When Mo2CoNiSi2 (R-3m) is calculated with DFT-LDA, the cell volume per atom is 14.0 Å3/atom. We ran GGA-PBEsol on InAl3O6 (Cm) and found that its cell volume per atom is 10.0 Å3/atom. Experiment gives unstrained K2GeF6 (P-3m1) a volume of 14.13 Å³/atom (diffraction). We ran r²SCAN on K2GeF6 (P-3m1) (-0.5% uniaxial strain along [0001]) and found that its cell volume per atom is 13.9 Å3/atom. When InGa3B2P6 (P-4m2) is calculated with GGA-PBEsol, the cell volume per atom is 17.7 Å3/atom.